Al4GaN4As [I-4m2], +3% uniaxial strain along [001], other dimensions held
functional: MVS
computed electronic band gap: 0.0 eV

W2TaSiGe [Pmc21, no. 26]
functional: DFT (PBEsol)
atomic volume: 15 Å³/atom

tungsten carbide (WC) [P63/mmc, no. 194]
functional: r2SCAN meta-GGA
atomic volume: 11 Å³/atom
experiment: WC (P-6m2): volume 10.38 Å³/atom (300 K, diffraction)

cesium lithium chromium hydride (Cs2LiCrH6) [P-3m1, no. 164], ferromagnetic order
functional: SOGGA
atomic volume: 16 Å³/atom

Nb2CuCS2 [P3m1]
functional: SevenNet-0 (machine-learned potential)
ΔEf: -0.7 eV atom⁻¹

tungsten aluminum molybdenum carbide (WAl2Mo2C5) [R3m, no. 160]
functional: vdW-DF-cx
DOS within ~0.2 eV of EF: 0.382 states/eV per atom

monoclinic BiBaO3 [C2/m, no. 12], external pressure of 6 GPa
functional: HSE06 hybrid DFT
computed electronic band gap: 1.0 eV

tantalum selenide (TaSe2) [R-3m, no. 166], -1.6% (0001) biaxial strain
functional: DFT-LDA
DOS within ~0.2 eV of EF: 0.530 states/eV per atom
average Fermi velocity: 5.141 10⁵ m/s

ordered Ba0.75Ca0.25O [Cmmm, no. 65]
functional: DFT (PBEsol)
atomic volume: 19 Å³/atom

tetragonal CdCu2GeSe4, [110] axis strained uniaxially by +2.4%
functional: HSE06 hybrid DFT
computed electronic band gap: 0.8 eV
experiment: unstrained CdCu2GeSe4 (tetragonal stannite, I-42m): band gap 1.2 eV (single crystal, 300 K, optical absorption)

Bi2La8Te4SeS [C2/m, no. 12]
functional: r²SCAN+SOC
remark: doubtful: it includes the strain energy of another functional's geometry
ΔEf: -1.8 eV atom⁻¹

CaInI3 [R3m]
functional: r²SCAN+rVV10
atomic volume: 46 Å³/atom